DFT results

Formula, Space group, Case, Method, Volume [A^3/atom], measured
lithium tetraselenophosphate, #31, -, DFT (PBEsol), 22.6, -
AlBAs2, P-4m2, -2% biaxial strain in the (100) plane, DFT (r2SCAN), 17.5, -
CdAuNi2, #123, +1% uniaxial strain along [100], DFT (LDA), 13.6, -
Ga4As2PSb, #82, -, DFT (r2SCAN), 23.5, -
InTi3, #123, -, optB86b-vdW, 18.0, -
Ge2CN4, Aea2, -, DFT (r2SCAN), 14.7, -
FeMn5, #189, -, HISS, 9.8, -
Al2Pt3Sr, #191, -, DFT (r2SCAN), 18.2, "volume 18.02 Å³/atom (293 K, diffraction)"
dihafnium sulfide, #194, -1.2% biaxial strain in the (10-10) plane, DFT (r2SCAN), 19.1, -
GaAlZn4La6, #139, -, DFT (r2SCAN), 26.7, -
AlBiO3, #99, -, DFT (r2SCAN), 11.8, -
ZrSi2CGe2, Imm2, -3% biaxial strain in the (100) plane, PET-OMat-S (machine-learned potential), 18.6, -